1. TlNbSe2Te2 (P-6m2): LDA (VWN) electronic density of states near the Fermi level (within about 0.2 eV) 1.134 states/eV per atom
2. TaCu (C2/m): PBE+rVV10L electronic density of states near the Fermi level (within about 0.2 eV) 0.737 states/eV per atom
3. WSiC2 (P6_3mc), on the lattice of TiSiC2: r2SCAN electronic density of states near the Fermi level (within about 0.2 eV) 0.276 states/eV per atom
4. WCrO6 (P4/mmm): PBE electronic density of states near the Fermi level (within about 0.2 eV) 0.413 states/eV per atom
5. MnFePtNi (Cmmm), at 1.5 GPa: r2SCAN electronic density of states near the Fermi level (within about 0.2 eV) 0.690 states/eV per atom, near-E_F spin polarization 4.15 %, maximum local spin moment 2.921 Bohr magnetons
6. NiAs-type SnCu, at 9 GPa: LDA electronic density of states near the Fermi level (within about 0.2 eV) 0.304 states/eV per atom, Fermi velocity averaged over the Fermi surface 11.77 10⁵ m/s
7. Ni2GeSi (Pmc2_1), -1% uniaxial strain along [010]: LDA electronic density of states near the Fermi level (within about 0.2 eV) 0.265 states/eV per atom
8. Mo3SiO4 (Imm2), on the lattice of Ti3SiO4: PBE electronic density of states near the Fermi level (within about 0.2 eV) 0.653 states/eV per atom
9. Ta2Nb4CN2 (C2), -0.5% uniaxial strain along [001]: r2SCAN electronic density of states near the Fermi level (within about 0.2 eV) 0.304 states/eV per atom, strain energy 0.383 meV per atom, uniaxial stress (tension positive) -1.808 GPa
10. Sn2CO (R-3m): revTPSS electronic density of states near the Fermi level (within about 0.2 eV) 0.374 states/eV per atom, Fermi velocity averaged over the Fermi surface 6.214 10⁵ m/s
11. ZrW3Si4 (Pmm2), +4.5% shear strain between [001] and [010]: rSCAN electronic density of states near the Fermi level (within about 0.2 eV) 0.381 states/eV per atom
12. Ta2Si3C5 (R3m): r2SCAN electronic density of states near the Fermi level (within about 0.2 eV) 0.422 states/eV per atom
13. SnPtTe4 (P2/m), -2% uniaxial strain along [010]: rev-vdW-DF2 electronic density of states near the Fermi level (within about 0.2 eV) 0.366 states/eV per atom
14. CoTiNiAl (Pmmm): PBE electronic density of states near the Fermi level (within about 0.2 eV) 0.778 states/eV per atom, Fermi velocity averaged over the Fermi surface 3.359 10⁵ m/s
15. AgAl3 (P4/mmm): PBE electronic density of states near the Fermi level (within about 0.2 eV) 0.320 states/eV per atom, direction-averaged Drude plasma frequency 9.427 eV, intraband plasma frequency ω_p (E ∥ ab) 10.09 eV, c-axis unscreened plasma energy 7.944 eV, direction-averaged ρλ 7.467 10⁻¹⁶ Ω m², in-plane ρλ product 6.556 10⁻¹⁶ Ω m²
16. rutile vanadium dioxide (P4_2/mnm), at 10 GPa: PBEsol electronic density of states near the Fermi level (within about 0.2 eV) 0.801 states/eV per atom
17. RuNiSi4 (R-3m), at 2.5 GPa: LAK electronic density of states near the Fermi level (within about 0.2 eV) 0.305 states/eV per atom
18. HfNb3Al2C2 (P3m1): r2SCAN electronic density of states near the Fermi level (within about 0.2 eV) 0.349 states/eV per atom
19. TiPdAlAs (Pmn2_1): r2SCAN electronic density of states near the Fermi level (within about 0.2 eV) 0.541 states/eV per atom
20. RuSi2 (Fm-3m), on the lattice of CoSi2: LDA electronic density of states near the Fermi level (within about 0.2 eV) 0.592 states/eV per atom, Fermi velocity averaged over the Fermi surface 6.445 10⁵ m/s
21. PdCuSn8 (C222): AM05 electronic density of states near the Fermi level (within about 0.2 eV) 0.402 states/eV per atom
22. B2 AuCd (Pm-3m): LDA electronic density of states near the Fermi level (within about 0.2 eV) 0.238 states/eV per atom, Fermi velocity averaged over the Fermi surface 15.28 10⁵ m/s
23. SnHg2Se2Te (Immm): TPSS electronic density of states near the Fermi level (within about 0.2 eV) 0.256 states/eV per atom
24. TaTi3Si4 (Pmmm), -3% uniaxial strain along [001]: r2SCAN electronic density of states near the Fermi level (within about 0.2 eV) 0.558 states/eV per atom
25. AgInSe2 (P4/nmm): RPBE electronic density of states near the Fermi level (within about 0.2 eV) 0.283 states/eV per atom
26. ZrCu (P-6m2): r2SCAN electronic density of states near the Fermi level (within about 0.2 eV) 0.882 states/eV per atom, Fermi velocity averaged over the Fermi surface 3.552 10⁵ m/s
27. Pd2Cu (Cmcm), at 8 GPa: vdW-DF-C09 electronic density of states near the Fermi level (within about 0.2 eV) 0.891 states/eV per atom
28. CaCu5-type LaCo5 (P6/mmm), +2% biaxial strain in the (0001) plane: r2SCAN+rVV10 electronic density of states near the Fermi level (within about 0.2 eV) 1.312 states/eV per atom, near-E_F spin polarization -76.67 %, maximum local spin moment 1.787 Bohr magnetons; vs experiment: unstrained LaCo5 (P6/mmm): ordered moment = 1.76 μB (for Co, 293 K, time-of-flight neutron powder diffraction)
29. PtCu3As2 (P-4m2): WC electronic density of states near the Fermi level (within about 0.2 eV) 0.386 states/eV per atom
30. Li2Cd2NP (R3m): r2SCAN+rVV10 electronic density of states near the Fermi level (within about 0.2 eV) 0.034 states/eV per atom
31. ZrTaC (P3m1): WC electronic density of states near the Fermi level (within about 0.2 eV) 0.982 states/eV per atom, Fermi velocity averaged over the Fermi surface 2.819 10⁵ m/s
32. NiCuAl2 (P4/mmm), +2% biaxial strain in the (001) plane: revPBE electronic density of states near the Fermi level (within about 0.2 eV) 0.262 states/eV per atom